Calculated properties

PbSiGe2 (Pmm2, #25)
functional: MACE-MPA-0 (machine-learned potential)
remark: without LO-TO splitting
highest zone-center phonon frequency: 294 cm⁻¹

Be3B2O6 (P42/mnm, #136)
functional: HSE06@PBE
theoretical smallest direct gap: 9.935 eV

Te-I, under uniaxial strain of -4.5% in the [1-100] direction
functional: PET-OMat-S+D3(BJ) (machine-learned potential)
remark: without LO-TO splitting
highest zone-center phonon frequency: 135 cm⁻¹
measured: unstrained Te (P3221): highest zone-centre phonon = 141 cm⁻¹ (Raman at room temperature)

MoSeTe (R3m)
functional: optB86b-vdW
theoretical band gap: 0.69 eV

Ruddlesden-Popper Sr2TiO4 (I4/mmm)
functional: DFT-PBE
density: 4.883 g/cm³
mean distance to the nearest neighbour: 2.126 Å
lattice constant a: 3.924 Å
lattice constant c: 12.68 Å
mean distance from the Ti site to its 6 nearest neighbours: 1.976 Å
measured: density = 4.7 g/cm³, a = 3.886, c = 12.597 Å (K2NiF4 type)

BiAs5Se2Te7, sheet
functional: hybrid DFT (HSE06)
theoretical smallest direct gap: 0.998 eV

D022 VAl3, biaxial ε∥ = +3.6%, (001) plane
functional: WC
density of states within about 0.2 eV of the Fermi level: 0.274 states/eV per atom
mean Fermi velocity: 1.867 10⁵ m/s

CuZrN2 (R-3m)
functional: MACE-MPA-0 (machine-learned potential)
formation energy: -0.53 eV per atom

Ba2SnPbO6 (Fm-3m, #225), +2% biaxial strain parallel to (001), zero out-of-plane strain
functional: hybrid DFT (HSE06)
theoretical band gap: 0.00 eV

PtNi6Al (P4/mmm, #123)
functional: DFT-PBEsol
density: 10.58 g/cm³
mean distance to the nearest neighbour: 2.494 Å
lattice constant a: 3.561 Å
lattice constant c: 7.108 Å
mean distance from the Pt site to its 12 nearest neighbours: 2.537 Å

PtAgCu3 (Cm, #8)
functional: PET-OMat-S (machine-learned potential)
lowest optical phonon at the zone centre (negative if imaginary): 101.9 cm⁻¹

GaNbC2 (P63mc, #186), biaxial ε∥ = +1.5%, (11-20) plane
functional: MACE-MPA-0 (machine-learned potential)
remark: doubtful: it relaxed to a cell whose proportions differ from the given one's by over 8%
volume: 13.1 Å³ per atom

AlSb
functional: hybrid DFT (HSE06)
theoretical smallest direct gap: 1.993 eV
measured: smallest direct gap = 2.22 eV (single crystal, 300 K, p-type, electroreflectance)

Fe3Pd2 (I4/mmm, #139)
functional: PET-OMat-S (machine-learned potential)
bulk modulus: 128 GPa

ordered W0.25Mo0.75S2 (P-6m2, #187), biaxial ε∥ = +1%, (0001) plane
functional: PBE+D3(BJ)
theoretical band gap: 0.75 eV

ScSbSeTe2 (Cm, #8)
functional: PET-MAD-S 1.6+D3(BJ) (machine-learned potential)
remark: without LO-TO splitting
highest zone-center phonon frequency: 246 cm⁻¹